DFT results

Task: estimate the HISS result for a RbBeI$_{3}$(001) slab in C2/m, #12 (6.0 Å film).
Answer: theoretical smallest valence-to-conduction band gap at the same k-point 5.460 eV

Task: estimate the DFT-HSE06 result for the (010) surface of InGa4NAs4 in Cm (7.8 Å film).
Answer: theoretical smallest valence-to-conduction band gap at the same k-point 1.773 eV

Q: What does DFT-HSE06 give for TlF in Pmmn, #59?
A: The theoretical smallest valence-to-conduction band gap at the same k-point is 4.561 eV.

Q: What does DFT-HSE06 give for a CuBiS$_{2}$(11$\bar{2}$0) slab in R$\bar{3}$m, #166 (4.2 Å film)?
A: The theoretical smallest valence-to-conduction band gap at the same k-point is 2.941 eV.
In the lab, bulk CuBiS2 (Pnma) shows a band gap of 1.65 eV.

Q: What does DFT-r2SCAN give for a Mg$_{3}$BN$_{3}$(110) slab in P4/mmm, #123 (10.9 Å film)?
A: The theoretical smallest valence-to-conduction band gap at the same k-point is 1.174 eV.

Task: estimate the HISS result for the (100) surface of MgNb2S4 in Pnnm (5.7 Å film).
Answer: theoretical smallest valence-to-conduction band gap at the same k-point 0.796 eV

Task: estimate the HSE06+D3 result for an isolated sheet of ZrTeS$_{4}$ in P2/m, #10 (2 layers).
Answer: theoretical smallest valence-to-conduction band gap at the same k-point 1.741 eV

Q: What does DFT-HSE06 give for Cu$_{2}$SiS$_{3}$ in Cmc2$_{1}$, #36?
A: The theoretical smallest valence-to-conduction band gap at the same k-point is 2.748 eV.
Experiment gives Cu2SiS3 (Cc) a band gap of 2.56 eV (powder).

Task: estimate the HISS result for a K$_{2}$Pt(111) slab in Fm$\bar{3}$m, #225 (8.6 Å film).
Answer: theoretical smallest valence-to-conduction band gap at the same k-point 2.401 eV

Task: estimate the GLLB-SC result for an isolated sheet of LiZnCl$_{3}$ in Cmc2$_{1}$, #36 (3 layers).
Answer: theoretical smallest valence-to-conduction band gap at the same k-point 7.346 eV

Q: What does DFT-PBEsol give for the (010) surface of Nb2Te3 in C2/m (3.6 Å film)?
A: The theoretical smallest valence-to-conduction band gap at the same k-point is 0.223 eV.

Q: What does DFT (LDA) give for an isolated sheet of Mo$_{2}$SeS$_{3}$ in Pm, #6 (1 layer)?
A: The theoretical smallest valence-to-conduction band gap at the same k-point is 1.722 eV.